Simulation summary

a-Si₃N₄ with 4.3 NH₂/nm² and 4.3 NH/nm², reaction RuCpEt(CO)2 → Ru(C5H5)Et(CO)* + CO (RuCpEt(CO)2 = dicarbonyl(cyclopentadienyl)(ethyl)ruthenium) at a full inhibitor layer of acetylacetone (enol) (bound by Hacac + NH2* → C5H7O2* + NH3; 3.4 per nm²), less one molecule per cell,, 1.16 nm² cell, gas at 10 Pa by transition-state theory on HSE06-D3(BJ)//r2SCAN+rVV10 (remark: not checked against measurements; a higher saddle may lie on the way; its edge-sharing tetrahedra may be unusually reactive; no saddle was found; one patch of a glass that a learned potential made; the products lie above the transition state; the slab has a lower form; with estimated vibrations) -> log10 of net reaction events per site per second at 150 °C, disregarding competing reactions -28.2, log10 of net reaction events per site per second at 250 °C, disregarding competing reactions -23.3, log10 of net reaction events per site per second at 350 °C, disregarding competing reactions -19.9
clean Pt(111) surface after uptake of 1.2 O atoms/nm², reaction O(g) → O(surface), 0.80 nm² cell by rev-vdW-DF2//r2SCAN+rVV10 (remark: r2SCAN+rVV10 missed its lab check; r2SCAN+rVV10's magnetism here may be an artefact) -> integral reaction energy at this coverage, averaged from zero coverage -4.38 eV
tungsten cluster (n = 4) on a monolayer WSe₂ support, lowest form found, unreacted with the surface by r2SCAN+rVV10 (remark: this method missed its lab check; rests on an intact structure that is metastable against reacting with the surface) -> binding energy per atom relative to isolated adatoms (positive = bound) 2.98 eV, E_detach (one atom to an isolated adatom) 4.85 eV, energy cost of dividing into two surface-bound clusters with 2 and 2 atoms 5.87 eV
reaction TiCpCl3* → TiCl3* + (Cp)* on Al-terminated Al3Ti(110) by r2SCAN+rVV10//rev-vdW-DF2 (remark: this method puts whole depositions too far uphill; may include the slab's own magnetism) -> energy of reaction with all species adsorbed separately -0.23 eV
formation of the ScCl(NCO)⁺/Cl⁻ ion pair in electron collisions with free ScCl₂(NCO) molecules by ωB97M-V//ωB97X-D3(BJ) (remark: not checked against measurements) -> thermodynamic threshold energy at 0 K 8.51 eV
AlHMe2 adsorbed on bare Co(0001), coverage 1.19 per nm², reacted: split into AlCH3 (on Co), H (on Co) and CH3 (on Co), 1 Al-H and 1 Al-C bonds opened by vdW-DF2 -> shortest bond length between an Al atom of the adsorbate and an Co atom of the surface 2.45 Å
clean Ru(0001), reaction Hacac → C5H7O2* + H* (by C-H scission; Hacac = acetylacetone (enol)), 1.01 nm² cell by rev-vdW-DF2//r2SCAN+rVV10 (remark: not checked against measurements) -> energy of the adsorbed products relative to the separated reactants, with surface annealing -2.44 eV
an O vacancy near the interface of monoclinic HfO2(001) on amorphous SiO2, 0.6 Å into the amorphous SiO2 from interface 1, at a site bonded to 1 Hf + 1 Si by HISS (remark: one site in one model; the same calculation in HSE06 missed its lab check) -> U_eff = E(q+1) + E(q−1) − 2E(q) at q = +1 -1.55 eV, U_eff = E(q+1) + E(q−1) − 2E(q) at q = 0 2.16 eV, U_eff = E(q+1) + E(q−1) − 2E(q) at q = -1 0.73 eV
surface reaction ZnBr₂_ads → ZnBr_ads + Br_ads on single-crystal Mo(110) by r2SCAN+rVV10//rev-vdW-DF2 (remark: the same calculation in rev-vdW-DF2 missed its lab check; no saddle, as the path falls straight to the products; a reactant or product has no intact minimum) -> Ea,app along the proposed path (gas-phase reactant as reference) -3.08 eV
strontium- and tin-codoped wurtzite GaN, with 25% and 25% of cation sites occupied, respectively, stress-free, one quasi-random Ga24Sr12Sn12N48 cell by r2SCAN+rVV10 -> theoretical density 5.829 g/cm^3
metallic rhodium (Rh) (Fm3̄m, no. 225), migration of a substitutional Pd impurity atom into a neighboring V_Rh, 2.69 Å jump with fractional vector 0, 0.5, 0.5 by LAK + a wind-force scattering model (remark: the same calculation in r2SCAN missed its lab check; the calculated sign isn't robust; its sign is often wrong in transition metals) -> wind effective valence times resistivity, K, with the current parallel to the atomic jump (negative sign for a wind force along the electron flow) -17 μΩ·cm
antipolar Pbca HfO₂ (100) slab in vacuum (6 cation layers), indexed on a 10.0 × 5.2 × 5.0 Å cell, with 2 NH3 taken up on each face per 26 Å² cell by r2SCAN+rVV10 (remark: not checked against measurements) -> surface energy σ (mean of both faces, relative to the crystal and free NH3 at 0 K) 0.75 J/m², total energy referenced to the bulk monoclinic (P21/c) crystal and isolated NH₃ molecules at T = 0 K 228.2 meV per cation, parent bulk phase energy with the monoclinic (P21/c) bulk set to zero 24.0 meV per cation, ΔE_ads per NH₃ vs. the bare slab (exothermic if negative) -1.333 eV
GaN in the NaCl (B1) structure containing 58.3% scandium on the metal sites, stress-free, one quasi-random Sc28Ga20N48 cell by GGA-PBEsol -> cell length a 4.377 Å
amorphous oxide with a metal composition of In:Ga:Zn = 1:3:2, metal with a share of the trapped electrons at an O vacancy (charge 0) by HSE06 on r2SCAN geometries (remark: such values missed their lab check; a learned potential made the glass) -> average magnitude of C_Q(⁶⁷Zn) over 4 such Zn sites 24.5 MHz, smallest absolute ⁶⁷Zn quadrupole coupling constant C_Q among 4 sites occupied by Zn 13.4 MHz, highest absolute value of C_Q(⁶⁷Zn) across 4 Zn-occupied sites 37.3 MHz, spread (1 s.d.) in the absolute value of the nuclear quadrupole coupling constant C_Q of ⁶⁷Zn among 4 sites where the atom is zinc 10.1 MHz, average magnitude of C_Q(⁷¹Ga) over 23 such Ga sites 19.5 MHz, smallest absolute ⁷¹Ga NQCC (C_Q) across 23 sites where that atom is Ga 5.8 MHz
second transition state in the aqueous cleavage of the Si-N bond of Si(NHSiH3)(NH2)2-NHSiH3 (a cluster model of silicon nitride) by F⁻, 3 further explicit waters, etchant at 1 mol/L, associative path; at this point: H transfer by ωB97M-V/SMD//B3LYP-D4 -> Wiberg bond order (WBO) of the silicon–nitrogen bond to the leaving group 0.47, IAO net charge q(Si) of the central atom 1.74 e, q_IAO(leaving N) -1.04 e
Al₀.₇₅Sc₀.₂₅N (wurtzite), La content 8.33% of cation sites, (0001) film at -3% biaxial strain, one quasi-random Al32Sc12La4N48 cell, single domain by GGA-PBEsol (remark: not checked against measurements) -> e33 1.81 C/m2, e31 -0.75 C/m2, e15 -0.69 C/m2, e31,eff of a substrate-clamped thin film -1.61 C/m2
nickel monoaluminide (NiAl) (Pm3̄m, no. 221), (111) facet, outer planes as cut: Ni/Al/Ni/Al at depths of 0.0/0.8/1.7/2.5 Å by rev-vdW-DF2 (remark: not checked against measurements) -> WF 4.62 eV; vs measured: NiAl (Pm-3m): work function = 4.8 eV (single crystal, (110) face)
amorphous Ga-Zn oxide (Ga:Zn = 5:1), Ga atom (bonded to 4 O; 3.73 Å from the defect) at an O vacancy (charge 0; the missing O was bonded to 3 Ga; nearest metals Ga at 1.5 Å, Ga at 1.9 Å, Ga at 2.5 Å, Ga at 3.1 Å and Ga at 3.5 Å) by r²SCAN (remark: not checked against measurements; a learned potential made the glass; with the core hole its sign may differ) -> initial-state contribution to the Ga 1s binding energy shift from the average over Ga atoms in the defect-free film -0.05 eV, Ga 1s binding energy shift in the initial-state approximation, relative to the same atom without the defect -0.18 eV
amorphous Ga-Zn oxide (Ga:Zn = 1:1), Zn atom (bonded to 4 O; 3.14 Å from the defect) at interstitial H (charge -1; as a hydroxyl; nearest metals Ga at 2.4 Å, Zn at 2.4 Å, Zn at 2.7 Å, Zn at 3.1 Å and Zn at 3.2 Å) by LAK on r2SCAN geometries (remark: such values missed their lab check; a learned potential made the glass; metals trap two of the electrons, and in HSE06 such forms are almost never as stable as charge +1; includes a lasting rearrangement of the glass) -> ⁶⁷Zn NMR quadrupolar coupling parameter C_Q -18.1 MHz
aqueous-phase reaction of NH₃ with Si(SiH₃)₂(OH)-SiH₃ (Si cluster model) that breaks the Si-Si bond, 3 further explicit waters, etchant at 1 mol/L, direct path with no adduct by PBE0-D3(BJ)/SMD//B3LYP-D4 (remark: this method missed its lab check; the change with temperature is unreliable) -> log10 of the Eyring rate constant per bond (s⁻¹) at 80 °C and 1 M etchant -6.8
pristine (0001) facet of α-phase Al₂O₃, C atom (in CH3Al; bonded to 3 H and Al) of reacted AlMe3 (split into CH3Al (on O) and 2 × CH3 (on Al)), coverage 0.73 per nm² by HSE06 ΔSCF on r2SCAN+rVV10 geometries (remark: its lab check passed, but had no case like this; other products may be lower) -> BE(C 1s) relative to E_vac of the surface prior to adsorption (single-line experimental calibration) 288.17 eV
the reaction SiH3SiH* → SiH3* + SiH* on Si-terminated hexagonal MoSi2(10-11) by harmonic transition-state theory on RPBE//rev-vdW-DF2 (remark: an earlier saddle may be higher) -> lg(k_rev/s⁻¹) at 300 °C, site-normalised, unit coverages 4.3
Lu₅Si₃C (P6₃/mcm, no. 193), r2SCAN structure by HSE06 + Boltzmann transport with a constant mean free path (remark: the same calculation in r2SCAN missed its lab check; so anisotropic that a polycrystal's value can lie far from the mean) -> apparent carrier concentration from the magnitude of the mean Hall coefficient at 295 K 1.18 ×10²² cm⁻³, Hall-effect mobility at 295 K per nm of carrier mean free path 1.84 cm²/Vs
sinoite (disilicon dinitride oxide), missing N atom adjacent to H in an interstitial position, charge +1, spin 1/2, about C1 symmetry, nucleus: Si with 1 O at 1.66 Å and 3 N at 1.71 to 1.72 Å, 3.1 Å from the atom with the most spin by r2SCAN on HSE06 geometries (remark: this charge is never the stable one) -> N↑ − N↓ in the atom's Voronoi cell 0.005 electrons